Ge2 Hf1 O8 Si1 (No. 65) / AM05 / electron effective mass: 0.33 m0
Ni5 Ru1 (No. 38) / GGA-PBEsol / first-shell Ni bond distance (max.): 2.566 Å
Ir1 Mn1 (No. 123) / LDA / volume: 12.3 Å3/atom [measured: volume 13.53 Å³/atom (diffraction)]
Be4 Bi3 Na1 (No. 166) / SevenNet-l3i5 (machine-learned potential) (remark: doubtful: it relaxed to a cell whose proportions differ from the given one's by over 8%) / lowest optical phonon frequency at Γ (imaginary shown as negative): 18.73 cm-1
Co3 Cu1 Ta1 V1 (No. 160) / GGA-PBEsol / density of states N(E) averaged over approximately EF ± 0.2 eV: 1.250 states/eV per atom
Pd4NiAgIn6 (I4/mmm) / r²SCAN / theoretical density: 10.16 g cm⁻³ / mean distance to the closest neighbouring atom: 2.812 Å / lattice parameter along the a axis: 4.650 Å / c: 19.36 Å / average distance from the Ag site to its 8 nearest neighbors: 2.832 Å
CeCuHf2N4 (Cmcm) / PET-OMat-S (machine-learned potential) / lowest optical phonon frequency at Γ (imaginary shown as negative): 62.59 cm-1
GaAl4As5 (I-4m2), +1% uniaxial strain along [110] / HSE / lattice parameter along the a axis: 4.027 Å / c: 28.28 Å / theoretical density: 4.000 g cm⁻³ / mean distance to the closest neighbouring atom: 2.459 Å / shortest Ga nearest-neighbour distance: 2.464 Å / first-shell Ga bond distance (max.): 2.464 Å
Ne (Fm-3m) / rVV10 / Hill shear modulus: 1.71 GPa / VRH-averaged elastic modulus E: 4.45 GPa / elastic constant C11: 4.91 GPa / elastic constant C12: 3.12 GPa / elastic constant C44: 2.63 GPa
ordered Mo1.5W1.5Si (No. 155), +1% biaxial strain in the (0001) plane / r²SCAN / lattice parameter along the a axis: 6.998 Å / c: 8.412 Å / theoretical density: 12.51 g cm⁻³ / mean distance to the closest neighbouring atom: 2.526 Å / shortest W nearest-neighbour distance: 2.459 Å / first-shell W bond distance (max.): 3.028 Å
Ca1 Na1 Sb1 (No. 216) / GGA-PBEsol / strong-absorption onset (α = 10 μm⁻¹): 2.018 eV / R(589 nm): 34.72 % / index of refraction at 589 nm: 3.751 / optical extinction coefficient at a wavelength of 589 nm: 0.643 / index of refraction at 193 nm: 0.902 / optical extinction coefficient at a wavelength of 193 nm: 1.493
Hf2 Ta1 Te6 (No. 12) / HSE06+D3(BJ) / density of states N(E) averaged over approximately EF ± 0.2 eV: 0.340 states/eV per atom
ordered Cs0.5K0.5TlSe2 (No. 97), I422 order with 33% unlike pairs / HSE / E_form: -0.74 eV/atom
Hf3 O8 Sn1 (No. 166) / HSE / calculated band gap Eg: 4.29 eV
Cr1 Hf2 Zn1 (No. 123), on the lattice of Ti2CrZn / MACE-MPA-0 (machine-learned potential) / bulk modulus B: 246 GPa
MnAlBSnO6 (R3) / GGA-PBEsol / electron effective mass: 0.40 m0
full-Heusler MnFe2Si, +2% biaxial strain in the (001) plane, other dimensions held / GGA-PBEsol / mean distance to the closest neighbouring atom: 2.423 Å / shortest Mn nearest-neighbour distance: 2.423 Å / first-shell Mn bond distance (max.): 2.423 Å
As1 Mn1 Na1 O4 (No. 82), spins parallel / HSE / calculated band gap Eg: 3.32 eV
C8H12N4 (No. 2), at 1 GPa / r2SCAN+D3(BJ) / lattice parameter along the a axis: 5.094 Å / unit-cell edge length b: 5.904 Å / c: 7.210 Å / theoretical density: 1.326 g cm⁻³ / mean distance to the closest neighbouring atom: 1.141 Å / shortest C nearest-neighbour distance: 1.086 Å [measured: C8H12N4 (P-1): a = 5.422, b = 6.157, c = 7.628 Å (183 K, X-ray diffraction, on the paper's own axes)]
Co4Rh (I4/m) / vdW-DF-cx / total magnetic moment per atom: 1.51 μB per atom
SnGeSe2 (Pmn21) / r2SCAN+rVV10 / hole effective mass mh* harmonically averaged over directions: 0.276 m0
Bi1 S2 Sc1 (No. 15) / r2SCAN+SOC / density of states N(E) averaged over approximately EF ± 0.2 eV: 0.146 states/eV per atom
C1 Mn2 Si2 Y2 (No. 12), spins ferromagnetic / MS-PBEl / density of states N(E) averaged over approximately EF ± 0.2 eV: 0.563 states/eV per atom / spin polarization around the Fermi energy: -7.17 % / largest atomic spin magnetic moment: 1.257 μB
Ag1 Ca2 Cl6 Li1 (No. 146) / r2SCANh / calculated band gap Eg: 5.10 eV
As1 O6 Sr1 Ta1 (No. 149) / r²SCAN / calculated band gap Eg: 3.19 eV
Ag1 Co1 Cu1 Pt1 (No. 25), on the lattice of CoNiAgCu / GGA-PBEsol / bulk modulus B: 299 GPa
Mo7 Pt1 (No. 123) / SevenNet-0 (machine-learned potential) (remark: without LO-TO splitting) / highest-frequency Γ mode without LO–TO splitting: 200 cm-1
Na2 O4 Pd3 (No. 71) / MACE-MPA-0 (machine-learned potential) / volume: 12.6 Å3/atom
Fe5 Ge1 V4 (No. 123) / r²SCAN (remark: doubtful) / density of states N(E) averaged over approximately EF ± 0.2 eV: 0.849 states/eV per atom / spin polarization around the Fermi energy: -3.93 % / largest atomic spin magnetic moment: 2.464 μB
Cl6 In1 Na2 Sc1 (No. 146), +0.75% uniaxial strain along [1-100] / GGA-PBEsol / volume: 26.4 Å3/atom
Hg2 Mg1 Se6 Zn3 (No. 8) / PET-OMAD-S (machine-learned potential) / E_form: -0.59 eV/atom
Fe1 Pt6 W1 (No. 123) / vdW-DF-cx (remark: doubtful: it includes the strain energy of another functional's geometry) / E_form: -0.22 eV/atom